Calculations on bct Sn [I4/mmm] with PBE yield a K_0 of 45 GPa. Measurements on it find a bulk modulus of 56.65 GPa (body-centered tetragonal, high-pressure phase, extrapolated to zero pressure, diamond anvil XRD).
With MACE-MPA-0 (machine-learned potential), we obtain for La2ScAlO6 (lanthanum scandium aluminum oxide) [P4/mmm] (under 5 GPa) an average volume per atom of 12.0 Å³/atom.
Calculations on Heusler Rh2MnSi with LDA yield a N(E) within ~0.2 eV of E_F of 0.552 states/eV per atom, an average band velocity magnitude at E_F of 3.465 10⁵ m/s, a spin polarization P close to the Fermi level of -10.18 % and a largest single-site spin moment (m_max) of 3.419 μ_B.
Calculations on the Li-Al compound LiAl [P4/mmm] with PBEsol yield a ΔE_f of -0.10 eV atom⁻¹. Experiment gives LiAl (Fd-3m) a formation enthalpy of -48.1 kJ/mol (298 K).
Calculations on NaInPCl [P-6m2] with SevenNet-0 (machine-learned potential) (remark: without LO-TO splitting) yield a maximum zone-center phonon frequency (no LO-TO splitting) of 352 cm⁻¹.
Calculations on a sheet of In2SeS (+1.5% biaxial strain in its plane) with RPBE (remark: doubtful) yield a VBM depth below vacuum of 6.03 eV.
With SCAN, we obtain for HfGeO4 [Cmmm] a computed direct gap E_g,dir of 2.146 eV.
Calculations on orthorhombic perovskite ScAlO3 with PET-OMat-S (machine-learned potential) yield an average volume per atom of 9.5 Å³/atom. When ScAlO3 (Pnma) is measured, the volume is 9.30 Å³/atom (293 K, diffraction).
Calculations on wurtzite GaN with PET-MAD-S 1.6+D3(BJ) (machine-learned potential) yield an average volume per atom of 11.3 Å³/atom. Measurements on GaN (P63mc) find a volume of 11.52 Å³/atom (diffraction).
Calculations on KNaBiNbO6 [Pmmm] with rSCAN yield a computed band gap of 0.00 eV.
Calculations on LaAlO3 (lanthanum aluminum oxide) [I4/mcm] ([110], [001] shear strain component = +3%) with r2SCAN yield a strain-induced change in total energy of 4.150 meV atom⁻¹ and a shearing stress of 4.500 GPa.
With PBEsol, we obtain for LuTaO4 (lutetium tantalum oxide) [P-4m2] (under 4.5 GPa) a volume change of -2.141 %.
Calculations on NbTiGe2 (niobium titanium germanide) [Pmmm] (lattice fixed to that of HfTiGe2) with PBE yield a N(E) within ~0.4 eV of E_F of 0.650 states/eV per atom.
With LDA, we obtain for SnSi4CGe4 [Cm] (remark: doubtful: it includes the strain energy of another functional's geometry) a ΔE_f of 0.22 eV atom⁻¹.
With PBEsol+D3(BJ), we obtain for a sheet of MoSTe (-2% uniaxial strain along a shortest lattice vector) (remark: doubtful) an average electron effective mass of 0.60 mₑ.
With r2SCAN, we obtain for a freestanding sheet of WVS4 (tungsten vanadium sulfide) (both in-plane lattice constants changed by +2.4%) (remark: without LO-TO splitting) a maximum zone-center phonon frequency (no LO-TO splitting) of 402 cm⁻¹.